First-principles data

trigonal magnesium zinc oxide (Mg<sub>2</sub>ZnO<sub>3</sub>) in P-3m1, (0001) biaxial strain, ε = +1% | GGA-PBEsol | mean electron mass: 0.30 m_e
hexagonal intermetallic CoBi in P6<sub>3</sub>/mmc | PET-OMat-S (machine-learned potential) (remark: without LO-TO splitting) | top optical phonon: 197 cm-1
orthorhombic KInH<sub>2</sub>O<sub>2</sub> in Amm2 | rev-vdW-DF2 | volume: 15.2 Å³/atom
rhombohedral NiBrI in R3m, (0001) biaxial strain, ε = +3% | MACE-MPA-0+D3(BJ) (machine-learned potential) | volume: 27.1 Å³/atom
zinc-blende CdS in F-43m, at 1 GPa | PET-MAD-S 1.6 (machine-learned potential) | volume: 25.0 Å³/atom; vs observed: CdS (F-43m) at ambient pressure: volume 24.81 Å³/atom (diffraction)
rhombohedral zinc tin bromide (ZnSnBr<sub>6</sub>) in R-3 | PET-OMat-S (machine-learned potential) | elastic constant C44: 12.31 GPa
La2CoNi7Zn2 in P-6m2 | r²SCAN | net moment: 0.18 μB/atom
monoclinic K<sub>2</sub>BaGeO<sub>4</sub> in C2, keeping the K<sub>2</sub>PbGeO<sub>4</sub> lattice | DFT-LDA (remark: doubtful) | hole mass (harmonic mean over directions): 1.748 m_e
cubic cesium sodium scandium fluoride (Cs<sub>2</sub>NaScF<sub>6</sub>) in Fm-3m | CHGNet 0.3.0 (machine-learned potential) | shear modulus (Hill average): 12.24 GPa | Young's modulus (Hill average): 32.12 GPa | elastic constant C11: 38.43 GPa | elastic constant C12: 23.52 GPa | elastic constant C44: 17.07 GPa | Poisson's ratio (Hill average): 0.312
hexagonal scandium tantalum carbide (ScTaC<sub>2</sub>) in P6<sub>3</sub>/mmc, (11-20) biaxial strain, ε = +1% | GGA-PBE | lattice constant a: 3.246 Å | lattice constant c: 10.55 Å | density: 8.688 g/cm³ | mean distance to the nearest neighbour: 2.260 Å | shortest distance from Sc to its first shell of neighbours: 2.323 Å | longest distance from Sc to its first shell of neighbours: 2.339 Å
monoclinic ordered ZnS<sub>0.25</sub>Se<sub>0.5</sub>Te<sub>0.25</sub> in Cm | DFT-LDA | mean electron mass: 0.10 m_e
cubic intermetallic Mo<sub>6</sub>PtAl in Pm-3, (110) biaxial strain, ε = +0.8% | GGA-PBEsol | volume: 15.2 Å³/atom
cassiterite (SnO<sub>2</sub>), uniaxial strain ∥ [100]: -0.75% | GGA-PBE | theoretical band gap: 1.07 eV; vs observed: unstrained SnO2 (tetragonal, P42/mnm): band gap 3.6 eV
monoclinic VTi<sub>2</sub>S<sub>2</sub>Se<sub>4</sub> in C2/m | PBE+D3(BJ) | density of states within about 0.2 eV of the Fermi level: 0.511 states/eV per atom | spin polarisation near the Fermi level: 44.95 % | largest spin moment on one atom: 0.948 μB
monoclinic manganese bromide (MnBr<sub>2</sub>) in C2/m | LDA+U | largest spin moment on one atom: 4.561 μB; vs observed: MnBr2 (trigonal, P-3m1): ordered moment 5 μB (for Mn, 1.35 K)
ZrW2S6 in P-3m1 | DFT-LDA | density of states within about 0.2 eV of the Fermi level: 0.338 states/eV per atom
rhombohedral cadmium cerium ruthenium oxide (CdCeRu<sub>2</sub>O<sub>6</sub>) in R32, at 2 GPa | GGA-PBEsol | density of states within about 0.2 eV of the Fermi level: 0.602 states/eV per atom | spin polarisation near the Fermi level: -43.29 % | largest spin moment on one atom: 0.712 μB
cubic intermetallic CoAuCuIn in F-43m | GGA-PBE | theoretical band gap: 0.00 eV
trigonal ordered Mg<sub>0.25</sub>Cd<sub>0.75</sub>S<sub>0.5</sub>Te<sub>0.5</sub> in P3m1 | GGA-PBE (remark: doubtful: the gap is so narrow that the bands may be inverted) | hole mass (harmonic mean over directions): 0.186 m_e
Be in P63/mmc, -0.8% biaxial strain in the (0001) plane | GGA-PBE | density of states within about 0.2 eV of the Fermi level: 0.066 states/eV per atom
rhombohedral intermetallic NiCu<sub>4</sub> in R-3m, uniaxial strain ∥ [0001]: +1.2% | GGA-PBEsol (remark: doubtful) | uniaxial stress, positive in tension: 3.118 GPa
orthorhombic PVO<sub>4</sub> in Cmcm, opposite spins on successive (001) layers | DFT-LDA | net moment: 0.00 μB/atom
SnSi4 in R3m, +0.75% biaxial strain in the (0001) plane | GGA-PBEsol | lattice constant a: 4.023 Å | lattice constant c: 48.98 Å | density: 3.354 g/cm³ | mean distance to the nearest neighbour: 2.398 Å | shortest distance from Sn to its first shell of neighbours: 2.521 Å | longest distance from Sn to its first shell of neighbours: 2.593 Å
In3GaN4 in Pm | GGA-PBE | lattice constant a: 5.662 Å | lattice constant b: 3.485 Å | lattice constant c: 6.069 Å | density: 6.520 g/cm³ | mean distance to the nearest neighbour: 2.077 Å | β of the conventional cell: 90.07 °
hexagonal V<sub>3</sub>NbS<sub>4</sub>Se<sub>4</sub> in P-6m2 | PBE+D3(BJ) | density of states within about 0.4 eV of the Fermi level: 0.501 states/eV per atom | spin polarisation near the Fermi level: -12.16 % | largest spin moment on one atom: 0.824 μB
orthorhombic intermetallic YPdGa<sub>2</sub> in Cmmm | PET-OMAD-S (machine-learned potential) | bulk modulus: 93 GPa
rhombohedral GaNbCGe in R3m | PET-OMAD-S (machine-learned potential) | bulk modulus: 112 GPa
hexagonal ordered Sn<sub>0.5</sub>Si<sub>0.5</sub>O<sub>2</sub> in P-6m2 | DFT-LDA | theoretical smallest direct gap: 2.906 eV
manganese bismuth telluride (MnBi<sub>2</sub>Te<sub>4</sub>), freestanding sheet | LDA+U | electron affinity: 4.20 eV
tetragonal barium lead tin oxide (Ba<sub>2</sub>PbSn<sub>3</sub>O<sub>9</sub>) in P4/mmm | r²SCAN | volume: 14.0 Å³/atom
cubic tungsten silicide (WSi<sub>2</sub>) in Fm-3m | PET-OMat-S (machine-learned potential) | energy of formation: 0.52 eV/atom; vs observed: WSi2 (I4/mmm): formation enthalpy -94.1 kJ/mol (298 K)
ordered In<sub>0.5</sub>Ga<sub>0.5</sub>S, freestanding sheet, keeping the InGaSe<sub>2</sub> lattice | HSE06@PBE | theoretical smallest direct gap: 2.131 eV